First-principles data

Q: What does AFQMC on cohesion (with the RPA's size correction) give for orthorhombic Be2PN3 (Cmc2_1, no. 36)?
A: The atomisation energy per atom calculated with AFQMC is 5.368 eV/atom and the relative correlation contribution to the cohesive energy is 37 %.

Q: What does r2SCAN give for Mn5As4 (Cmc21)?
A: The formation energy from the elements is -0.42 eV/atom.

Task: estimate the r2SCAN result for K8Sb2Se (Immm).
Answer: compression modulus 14 GPa

Q: What does r2SCAN give for a (11-20) slab of trigonal TiMnFe4 (P-3m1, no. 164)?
A: The surface formation energy is 2.29 J/m^2.

Q: What does HSE06 give for BaTa2O6 (Pbam)?
A: The formation energy from the elements is -3.12 eV/atom.

Q: What does HSE06 give for orthorhombic PrAsTe (Pnma, no. 62)?
A: The HSE06 Young's modulus is 104 GPa, the G is 42.2 GPa, the K_HSE06 is 65 GPa and the Poisson's ratio ν (polycrystalline) is 0.233.

Task: estimate the r2SCAN result for a (110) slab of monoclinic Mg2Si5N8 (Cc, no. 9).
Answer: surface formation energy 2.11 J/m^2

Q: What does derived from G0W0@HSE06 give for orthorhombic Rb2AgVS4 (Fddd, no. 70)?
A: The G0W0 correction to the HSE06 band gap is 0.57 eV.

Q: What does HSE06 give for tetragonal Sr2YTaO6 (I4/m, no. 87)?
A: The computed electronic band gap is 5.46 eV.
As measured, Sr2YTaO6 (P21/c) has a band gap of 4.7 eV (powder, diffuse reflectance).

Q: What does r2SCAN+D4 give for a (021) slab of monoclinic Sb2C4O5F12 (C2/c, no. 15)?
A: The surface formation energy is 0.09 J/m^2.

Task: estimate the G0W0@r2SCAN result for MgSiO3 (P-1).
Answer: computed minimum direct gap minus fundamental gap from G0W0, excluding exciton binding 0.03 eV

Task: estimate the r2SCAN+rVV10 result for a (101) slab of orthorhombic Zn(OH)2 (P2_12_12_1, no. 19).
Answer: surface formation energy 0.70 J/m^2